First-principles data

crystal & symmetry & case & theory & remark & ionization energy [eV] & measured \\
\hline
scheelite-type ZrGeO$_{4}$(001) surface & - & 13.2-Å-thick slab & HSE06@PBE & - & 8.8 & - \\
Ruddlesden-Popper Ba2SnO4 & I4/mmm & (001) surface, 19.8 Å film & DFT (LDA) & - & 4.1 & - \\
ordered Ge$_{0.25}$Si$_{0.75}$(100) surface & No. 12 & H-terminated 6.3 Å slab & DFT-PBEsol & - & 4.8 & - \\
BN & - & Si substituting for B (SiB) in a sheet, substituted fraction x = 1/16 & DFT (r2SCAN) & doubtful & 4.7 & - \\
Tl$_{2}$Ti$_{2}$AsPSe$_{10}$ & No. 8 & two-dimensional structure, layer count 1 & DFT (LDA) & - & 5.9 & - \\
NaLaS$_{2}$(110) surface & No. 141 & 8.1-Å-thick slab & HSE06@PBE & - & 5.3 & - \\
ordered Ga$_{0.4}$Al$_{0.6}$As(11-20) surface & No. 8 & 6.0-Å-thick slab & DFT (r2SCAN) & - & 5.5 & - \\
Mo3S4Se2 & - & neutral S vacancy (site 2 of 4) in a sheet, 27-atom cell & DFT-PBEsol & - & 5.7 & - \\
MgC2 & I4/mmm & (001) surface, 11.3 Å film & DFT-PBEsol & - & 6.8 & - \\
KAgIn$_{2}$Se$_{2}$(11-20) surface & No. 164 & 4.1-Å-thick slab & DFT-PBE & - & 4.3 & - \\
β-GaSe & No. 194 & two-dimensional structure, 3-layer & PBE+D3(BJ) & - & 5.3 & GaSe (P-6m2): ionisation energy 5.4 eV (ultraviolet photoemission in ultrahigh vacuum) \\
GaS & No. 166 & two-dimensional structure, layer count 1 & HSE06@PBE & - & 6.7 & GaS (P63/mmc): ionisation energy 6.5 eV \\
GeSSe & No. 156 & two-dimensional structure, layer count 1 & revPBE+D3(BJ) & doubtful & 6.1 & - \\
BiOCl & - & two-dimensional structure & HSE06@PBE & - & 8.0 & - \\
Ge$_{2}$Si(100) surface & No. 12 & H-terminated 17.8 Å slab & HSE06@PBE & - & 4.6 & - \\
β-Y$_{2}$Si$_{2}$O$_{7}$(110) surface & No. 12 & 10.7-Å-thick slab & DFT-PBEsol & - & 6.4 & - \\